* CoRh, (110)-oriented film, roughly 9 Å in thickness, a {100} face of the cubic parent, outermost cobalt substituted with aluminum: PBEsol+DMFT largest lasting moment of a d shell in the paramagnet 0.890 μB, largest instantaneous moment of a d shell 1.691 μB, mass enhancement of the quasiparticles 1.821
* L21 GaPd2Sc: r²SCAN+rVV10+SOC density of states within about 0.4 eV of the Fermi level 0.479 states/eV per atom
* ScBiS2, (010) film, about 7 Å thick ({11-20} on the underlying hexagonal axes), with Y for the outermost Sc: r2SCAN meta-GGA ionization potential 3.42 eV
* trigonal NiTa2S4 [P-3m1, no. 164], 2D form, 2 monolayers: r²SCAN+rVV10 (remark: doubtful) orbital moment of the most magnetic element 0.056 μB
* rhombohedral NiIr (10-10) [R-3m, no. 166], thickness t = 6.1 Å: DFT (PBEsol) surface energy 2.87 J/m²
* tetragonal CuYOSe [P4/nmm, no. 129]: HSE06 hybrid DFT lattice constant a 3.875 Å, lattice constant c 8.782 Å, density 6.232 g/cm³, mean distance to the nearest neighbour 2.373 Å, shortest distance between two atoms 2.229 Å [experiment: a = 3.879, c = 8.731 Å (tetragonal layered LaCuOS-type, powder XRD)]
* orthorhombic CoMo5Ta6 (001) [Immm, no. 71], thickness t = 6.7 Å: PBEsol+SOC work function 4.87 eV
* HfSnS3Se [Imm2], (110) surface, 15.6 Å film: r²SCAN+SOC electron affinity 5.33 eV
* tetragonal CeC2 [I4/mmm], (110) surface, 13.1 Å film: DFT (PBEsol) surface energy 0.86 J/m²
* monoclinic Sn2AuPd8 (110) [C2/m, no. 12], thickness t = 7.8 Å: PET-OMAD-S (machine-learned potential) surface energy 1.54 J/m²
* trigonal HgPdLa [P31m, no. 157], Zn replacing Pd (next to 6 Hg and 3 La), 1-in-9 replacement: r²SCAN+rVV10 substitution energy 0.73 eV
* rhombohedral CoIr2Ti4 (10-11) [R-3m, no. 166], thickness t = 10.9 Å: HISS calculated band gap 0.00 eV
* CsCd4P3 [P4/mmm], neutral Cd interstitial, 32-atom cell, from the pure elements: PET-OMat-S (machine-learned potential) formation energy 1.75 eV
* inverse Heusler AlCoFe2 (110), thickness t = 9.9 Å: r2SCAN meta-GGA work function 4.68 eV
* rhombohedral Co5Mo [R-3c, no. 167]: N12 density of states within about 0.4 eV of the Fermi level 1.410 states/eV per atom, spin polarisation near the Fermi level -28.61 %, largest spin moment on one atom 1.054 μB
* Zn4STe3 [I-42m]: HSE06 hybrid DFT formation energy -0.67 eV per atom
* 2H-CuYO2 (11-20) [P6_3/mmc, no. 194], thickness t = 3.5 Å: HSE06 hybrid DFT surface energy 0.81 J/m²
* NiAs-type ScTe [P63/mmc], B substituting for Te, 25% B: r²SCAN-L density of states within about 0.4 eV of the Fermi level 0.802 states/eV per atom
* cubic RuNbTa2 [Fm-3m, no. 225]: SevenNet-0 (machine-learned potential) formation energy -0.23 eV per atom
* monoclinic Sr2N2F (010) [C2/c, no. 15], thickness t = 6.3 Å: r2SCAN meta-GGA work function 2.18 eV
* CuMnZrS4 [Imma], neutral Cu-on-Zr antisite, 28-atom cell: PBEsol+DMFT largest lasting moment of a d shell in the paramagnet 3.629 μB, largest instantaneous moment of a d shell 3.804 μB
* HfCoSi3 [Cmmm], (100) surface, 7.6 Å film: SevenNet-l3i5 (machine-learned potential) surface energy 1.59 J/m²
* tetragonal TaYGe [P4/nmm, no. 129], Sb replacing Ge, 1-in-8 replacement: PET-MAD-S 1.6 (machine-learned potential) substitution energy 0.08 eV
* triclinic Al2Ga2N3As [P1, no. 1], S replacing As (next to 1 Al and 3 Ga), 1-in-4 replacement: r2SCAN meta-GGA density of states within about 0.4 eV of the Fermi level 0.080 states/eV per atom